{"formula": "Ca6NbO8", "sg": "I4/mmm", "xc": "DFT-r2SCAN", "lattice parameter a [Å]": 6.722, "c-axis lattice parameter [Å]": 9.506}
{"formula": "Mn2W", "sg": "P6_3/mmc", "case": "Mo replacing Mn (site 1 of 2), 1 in 24", "xc": "DFT-r2SCAN", "lattice parameter a [Å]": 4.704, "c-axis lattice parameter [Å]": 7.707, "doped-site bond distance d_avg, averaged over the 6 nearest neighbours [Å]": 2.454, "atomic volume change ΔΩ/Ω0 [%]": 1.449}
{"formula": "NaFeSO4F", "sg": "P-1", "case": "H substituting for O (site 4 of 4), 1 in 16", "xc": "DFT-r2SCAN", "lattice parameter a [Å]": 5.560, "length of lattice vector b [Å]": 5.396, "c-axis lattice parameter [Å]": 7.146, "⟨dNN⟩ at the dopant site [Å]": 1.547, "atomic volume change ΔΩ/Ω0 [%]": 0.133}
{"formula": "magnesium heptaboride", "sg": "Imma", "case": "Zn replacing B (site 1 of 5), 1 in 28", "xc": "DFT-r2SCAN", "lattice parameter a [Å]": 6.021, "length of lattice vector b [Å]": 10.56, "c-axis lattice parameter [Å]": 8.174, "doped-site bond distance d_avg, averaged over the 6 nearest neighbours [Å]": 2.076, "atomic volume change ΔΩ/Ω0 [%]": 3.137}
{"formula": "Ag5IrSc6", "sg": "Immm", "case": "Cd replacing Ag (site 1 of 3), 1 in 10", "xc": "DFT-r2SCAN", "lattice parameter a [Å]": 4.766, "length of lattice vector b [Å]": 6.844, "c-axis lattice parameter [Å]": 14.30, "doped-site bond distance d_avg, averaged over the 14 nearest neighbours [Å]": 3.140, "atomic volume change ΔΩ/Ω0 [%]": 0.728}
{"formula": "spinel magnesium orthogermanate", "case": "Sr replacing Mg, 1 in 8", "xc": "DFT-r2SCAN", "lattice parameter a [Å]": 8.416, "doped-site bond distance d_avg, averaged over the 6 nearest neighbours [Å]": 2.319, "atomic volume change ΔΩ/Ω0 [%]": 6.232}
{"formula": "As3CoIr4La2", "sg": "P-4m2", "xc": "DFT-PBEsol", "lattice parameter a [Å]": 4.191, "c-axis lattice parameter [Å]": 10.13}
{"formula": "AlCo3Zr2", "sg": "P6_3/mmc", "case": "Pt replacing Co, 5.56% Pt", "xc": "DFT-r2SCAN", "lattice parameter a [Å]": 5.088, "c-axis lattice parameter [Å]": 7.665, "doped-site bond distance d_avg, averaged over the 12 nearest neighbours [Å]": 2.747, "atomic volume change ΔΩ/Ω0 [%]": 1.213}
{"formula": "AlCaCu", "sg": "P31m", "xc": "DFT-r2SCAN", "lattice parameter a [Å]": 7.022, "c-axis lattice parameter [Å]": 4.175}
{"formula": "Ag7In", "sg": "Fm-3m", "case": "Pb substituting for In, 1 in 4", "xc": "DFT-r2SCAN", "lattice parameter a [Å]": 8.319, "doped-site bond distance d_avg, averaged over the 12 nearest neighbours [Å]": 2.986, "atomic volume change ΔΩ/Ω0 [%]": 1.103}
{"formula": "Al7Cu3Ru4", "sg": "P4/mmm", "case": "Ga replacing Al (site 3 of 4), 7.14% Ga", "xc": "DFT-r2SCAN", "lattice parameter a [Å]": 3.045, "c-axis lattice parameter [Å]": 19.87, "doped-site bond distance d_avg, averaged over the 14 nearest neighbours [Å]": 2.748, "atomic volume change ΔΩ/Ω0 [%]": -0.028}
{"formula": "Pd5SiSn", "sg": "P4/mmm", "case": "Al replacing Si, 1 in 4", "xc": "DFT-r2SCAN", "lattice parameter a [Å]": 3.991, "c-axis lattice parameter [Å]": 6.919, "doped-site bond distance d_avg, averaged over the 8 nearest neighbours [Å]": 2.488, "atomic volume change ΔΩ/Ω0 [%]": 0.621}
{"formula": "MoRh2", "sg": "Pnma", "xc": "DFT-r2SCAN", "lattice parameter a [Å]": 4.752, "length of lattice vector b [Å]": 4.340, "c-axis lattice parameter [Å]": 8.262, "mass density [g/cm3]": 11.76, "mean nearest-neighbour (NN) spacing [Å]": 2.665, "minimum interatomic distance [Å]": 2.659}
{"formula": "GeS3Se3Sn2", "sg": "P3m1", "case": "Sb replacing Se (site 2 of 3), 1 in 12", "xc": "r2SCAN+D3(BJ)", "lattice parameter a [Å]": 3.663, "c-axis lattice parameter [Å]": 18.50, "doped-site bond distance d_avg, averaged over the 3 nearest neighbours [Å]": 2.787, "atomic volume change ΔΩ/Ω0 [%]": 1.170}
{"formula": "AlAsSSi", "case": "two-dimensional (2D) nanosheet", "xc": "DFT-HSE06", "lattice parameter a [Å]": 3.639, "separation of the outermost nuclei along the surface normal [Å]": 4.519}
{"formula": "PtTa", "sg": "Pmma", "case": "Zn replacing Pt, 1 in 16", "xc": "DFT-r2SCAN", "lattice parameter a [Å]": 4.640, "length of lattice vector b [Å]": 2.784, "c-axis lattice parameter [Å]": 5.004, "doped-site bond distance d_avg, averaged over the 12 nearest neighbours [Å]": 2.831, "atomic volume change ΔΩ/Ω0 [%]": -0.192}
{"formula": "Fe2MnNi", "sg": "P4mm", "case": "Al replacing Ni, 1 in 9", "xc": "DFT-PBEsol", "remark": "doubtful: the cells may be in different spin or electronic states, so their differences needn't come from the stated change", "lattice parameter a [Å]": 2.440, "c-axis lattice parameter [Å]": 7.118, "doped-site bond distance d_avg, averaged over the 12 nearest neighbours [Å]": 2.512, "atomic volume change ΔΩ/Ω0 [%]": 1.978}
{"formula": "ScZn2", "sg": "P6_3/mmc", "xc": "DFT-r2SCAN", "lattice parameter a [Å]": 5.218, "c-axis lattice parameter [Å]": 8.408, "mass density [g/cm3]": 5.886, "mean nearest-neighbour (NN) spacing [Å]": 2.708, "mean Sc–neighbor distance (16 nearest neighbors) [Å]": 3.076, "experiment": "a = 5.251, c = 8.477 Å (single crystal, single-crystal diffraction)"}
{"formula": "YbZnSn", "sg": "P63mc", "xc": "DFT-r2SCAN", "lattice parameter a [Å]": 4.625, "c-axis lattice parameter [Å]": 7.371, "mass density [g/cm3]": 8.688, "mean nearest-neighbour (NN) spacing [Å]": 2.833, "minimum interatomic distance [Å]": 2.747, "experiment": "a = 4.647, c = 7.477 Å (X-ray diffraction)"}
{"formula": "Cu2MgSSiTe3", "sg": "Cm", "case": "I replacing Te (site 1 of 2), 1 in 12", "xc": "DFT-r2SCAN", "lattice parameter a [Å]": 8.505, "length of lattice vector b [Å]": 8.406, "c-axis lattice parameter [Å]": 6.992, "doped-site bond distance d_avg, averaged over the 4 nearest neighbours [Å]": 2.848, "atomic volume change ΔΩ/Ω0 [%]": 1.374}
{"formula": "FeGaHfRu", "sg": "F-43m", "xc": "DFT-r2SCAN", "lattice parameter a [Å]": 6.142, "mass density [g/cm3]": 11.62, "mean nearest-neighbour (NN) spacing [Å]": 2.659, "minimum interatomic distance [Å]": 2.659}
{"formula": "chalcopyrite CuGaSe2", "sg": "I-42d", "case": "V substituting for Cu, 1 in 10", "xc": "DFT-r2SCAN", "lattice parameter a [Å]": 5.656, "c-axis lattice parameter [Å]": 11.06, "doped-site bond distance d_avg, averaged over the 4 nearest neighbours [Å]": 2.515, "atomic volume change ΔΩ/Ω0 [%]": 1.352}
{"formula": "CHf2Si", "sg": "P6_3/mmc", "xc": "DFT-r2SCAN", "lattice parameter a [Å]": 3.270, "c-axis lattice parameter [Å]": 13.35, "mass density [g/cm3]": 10.67, "mean nearest-neighbour (NN) spacing [Å]": 2.406, "minimum interatomic distance [Å]": 2.275}
{"formula": "AlCoRhRu", "sg": "P3m1", "xc": "DFT-PBEsol", "lattice parameter a [Å]": 2.719, "c-axis lattice parameter [Å]": 8.073}